First-principles data

EuRhB in I4/mmm was studied in GGA-PBE, where its volume equals 20.2 Å³/atom.
hexagonal ScCuSi in P-62m was studied in GGA-PBE, where its volume equals 15.7 Å³/atom.
Within r²SCAN, orthorhombic K3InP2 in Ibam is found to have a volume of 31.5 Å³/atom.
Within r²SCAN+U, orthorhombic BaCrO2 in Cmcm is found to have a volume of 16.8 Å³/atom.
triclinic Li3V7O10 in P1 was studied in r²SCAN+U, where its volume equals 9.2 Å³/atom.
K2FeO3 in P21/c was studied in r²SCAN+U, where its volume equals 15.4 Å³/atom.
MnTeO3 in R-3 was studied in r²SCAN+U, where its volume equals 16.3 Å³/atom.
Experimentally, ZnRh2O4 (Fd-3m) has a volume of 11.12 Å³/atom (diffraction). Within r²SCAN, ZnRh2O4 spinel is found to have a volume of 11.1 Å³/atom.
rhombohedral LiCoPdF6 in R3 was studied in r²SCAN+U, where its volume equals 12.1 Å³/atom.
RbTl2TaS4 in Ama2 was studied in r²SCAN, where its volume equals 30.2 Å³/atom.
orthorhombic Cs2AuO2Br in Cmcm was studied in r²SCAN+rVV10, where its volume equals 25.6 Å³/atom.
trigonal Mn3ScO5H in P-3m1 was studied in r²SCAN+rVV10, where its volume equals 11.6 Å³/atom.
tetragonal In4SbP3 in I-42m was studied in r²SCAN, where its volume equals 27.9 Å³/atom.
Within GGA-PBEsol, hexagonal Pb3Mo2F12 in P-6 is found to have a volume of 18.4 Å³/atom.
In experiments on CuNbO3 (C2/m), the volume is 13.54 Å³/atom (diffraction). Within HSE, monoclinic CuNbO3 in C2/m is found to have a volume of 14.1 Å³/atom.
orthorhombic V2O3F in Imma was studied in r²SCAN+U+rVV10, where its volume equals 10.4 Å³/atom.